Task: estimate the DFT (r2SCAN) result for the Cd_{Cu} defect in chalcopyrite CuAlSe2 (1 out of 10).
Answer: computed largest spacing between adjacent energy levels near the Fermi level 1.289 eV and computed E_LUMO − E_HOMO 0.000 eV
Measurements on undoped CuAlSe2 (I-42d) find a band gap of 2.6 eV.

Q: What does DFT-PBEsol give for the Ga_{Sn} defect in strontium tin oxide Sr2SnO4 (space group Cmce) (1 out of 4)?
A: The computed largest spacing between adjacent energy levels near the Fermi level is 3.082 eV and the computed E_LUMO − E_HOMO is 0.000 eV.
Measurements on undoped Sr2SnO4 (Cmce) find an optical gap of 4.6 eV (roughly, at an unstated temperature, by optical absorption).